Simulation summary

Q: What does hybrid DFT (HSE06) give for Au2ZnSiS4 (space group Pmn21) ((001) biaxial strain, ε = -3.6%)?
A: The computed E_gap is 2.3 eV.

Q: What does PET-OMAD-S (machine-learned potential) give for Tl2SbBi (space group I-42d)?
A: The stiffness matrix element C44 is 17.11 GPa, the Poisson's ratio (Hill) is 0.336, the longitudinal acoustic velocity (polycrystalline average) is 2.516 km s⁻¹, the transverse wave speed c_T in a polycrystalline solid is 1.250 km s⁻¹ and the elastic Debye temperature θ_D is 124.0 K.

Task: estimate the PET-MAD-S 1.6 (machine-learned potential) result for V2PdAgS4 (space group P-3m1).
Answer: K_0 101 GPa

Task: estimate the r2SCAN+rVV10 result for NbPt2S6 (space group C2/m).
Answer: volume per atom 20 Å^3/atom

Q: What does OFR2 give for MgHf3N4 (space group Pm-3m)?
A: The near-Fermi-level density of states (DOS, window half-width ≈ 0.2 eV) is 0.152 states/eV per atom.

Task: estimate the DFT (PBEsol) result for CaBaTi2O6 (space group Amm2) (remark: doubtful: two programs disagree under PBEsol).
Answer: mean coefficient of linear thermal expansion at T = 300 K 6.545 ppm/K and thermodynamic Grüneisen parameter γ_th at 300 K 0.532

Q: What does HSE06+D3(BJ) give for InGaS2Se (space group Cmc21) (-0.75% uniaxial deformation along [010]) (remark: without LO-TO splitting)?
A: The highest Γ-point phonon frequency is 401 cm^-1.

Task: estimate the DFT (r2SCAN) result for Sn4SSe2Te (space group P2/m).
Answer: formation enthalpy -0.3 eV atom⁻¹

Task: estimate the hybrid DFT (HSE06) result for NbAuLi (space group Cmme).
Answer: near-Fermi-level density of states (DOS, window half-width ≈ 0.2 eV) 0.338 states/eV per atom

Q: What does r2SCAN+D3(BJ) give for In2TeSe (space group Cm) (+1% uniaxial deformation along [010])?
A: The strain energy is 0.407 meV/atom and the stress along the uniaxial loading direction (positive for tension) is 0.437 GPa.

Task: estimate the r2SCAN+D3(BJ)-ATM result for NaBiHf2O6 (space group Imm2).
Answer: frequency of the lowest Γ-point optical mode (negative values denote imaginary frequencies) 29.53 cm^-1, average ε_∞ 4.845 and isotropically averaged refractive index n(λ → ∞) 2.201

Task: estimate the DFT (r2SCAN) result for Ta2Nb2Pt (space group Cm) (ε = +3.6% along [010], all other strain components zero) (remark: without LO-TO splitting).
Answer: highest Γ-point phonon frequency 227 cm^-1

Q: What does LAK give for Pb5S2Se2Te (space group R3m)?
A: The computed minimum direct energy gap is 1.025 eV.

Q: What does DFT (r2SCAN) give for W3Zn2CdIn6 (space group Fmmm) (at the lattice parameters of W3Zn2CdAl6)?
A: The frequency of the lowest Γ-point optical mode (negative values denote imaginary frequencies) is 71.00 cm^-1.

Task: estimate the MACE-MPA-0 (machine-learned potential) result for MnTiF6 (space group Fm-3m) (-1% uniaxial deformation along [111]).
Answer: volume per atom 16 Å^3/atom

Q: What does DFT (r2SCAN) give for Ba4Ag2AsP (space group P2/m)?
A: The computed minimum direct energy gap is 0.944 eV.

Task: estimate the PET-OMAD-S (machine-learned potential) result for VRuAs (space group F-43m) (remark: without LO-TO splitting).
Answer: highest Γ-point phonon frequency 250 cm^-1

Q: What does DFT (PBEsol) give for GaInS2 (space group R3m) (at the lattice parameters of ScInS2) (remark: doubtful: the gap is so narrow that the bands may be crossed or inverted)?
A: The computed E_gap is 0.0 eV.

Task: estimate the MVS result for ScZn2SbO6 (space group R3) (+3.6% uniaxial strain along [0001], other dimensions held).
Answer: computed E_gap 3.4 eV

Q: What does DFT (r2SCAN) give for MgCd2STe2 (space group P3m1)?
A: The stiffness matrix element C13 is 28.88 GPa, the stiffness matrix element C33 is 76.05 GPa, the stiffness matrix element C44 is 12.72 GPa, the Poisson's ratio (Hill) is 0.343, the longitudinal acoustic velocity (polycrystalline average) is 3.647 km s⁻¹ and the transverse wave speed c_T in a polycrystalline solid is 1.784 km s⁻¹.

Q: What does PET-OMat-S (machine-learned potential) give for Na2Mg2SbP (space group P4/nmm) ((2,2) superlattice)?
A: The volume per atom is 25 Å^3/atom.

Q: What does DFT (PBEsol) give for ZnLiVO4 (space group Cmcm) (P = 5 GPa)?
A: The static dielectric constant is 11.
In experiments on ZnLiVO4 (R-3) at ambient pressure, the static permittivity is 7.6 (microwave dielectric measurement).

Q: What does hybrid DFT (HSE06) give for Ag2Pt3Zn (space group P4/mmm)?
A: The K_0 is 166 GPa.

Task: estimate the DFT (r2SCAN) result for Ru2PtPd (space group P4/mmm) (at the lattice parameters of Fe2PtPd) (remark: without LO-TO splitting).
Answer: highest Γ-point phonon frequency 235 cm^-1

Task: estimate the DFT (LDA) result for Mn2CoSn (space group F-43m).
Answer: volume per atom 12 Å^3/atom

Q: What does SCAN0 give for Sc3Al2N5 (space group R-3m) ((0001)-plane biaxial strain: +3%, cell clamped out of plane)?
A: The computed minimum direct energy gap is 3.996 eV.

Q: What does WC give for La2AgC (space group R-3m)?
A: The computed E_gap is 0.0 eV.

Task: estimate the TM result for Pd7Fe (space group Fm-3m).
Answer: volume per atom 14 Å^3/atom

Q: What does hybrid DFT (HSE06) give for SrVNO2 (space group Ima2)?
A: The mass density is 5.089 g/cm3, the average nearest-neighbor distance is 1.900 Å, the unit-cell parameter a is 7.441 Å, the unit cell dimension b is 5.598 Å, the c is 5.784 Å and the average nearest-neighbor distance at the 6-coordinate V site is 1.991 Å.

Task: estimate the hybrid DFT (HSE06) result for MoNiAl2 (space group Fm-3m).
Answer: formation enthalpy -0.2 eV atom⁻¹

Q: What does DFT (r2SCAN) give for Li2LaAlO4 (space group I-42m)?
A: The volume per atom is 11 Å^3/atom.

Task: estimate the OFR2 result for MoIr2Si2 (space group P-3m1).
Answer: formation enthalpy -0.3 eV atom⁻¹